Benchmark for Cs3Cr2I9 (P63/mmc)

Volume: calculated: r²SCAN+U+rVV10 40.18 Å³/atom | experiment: 40.33 Å³/atom (diffraction)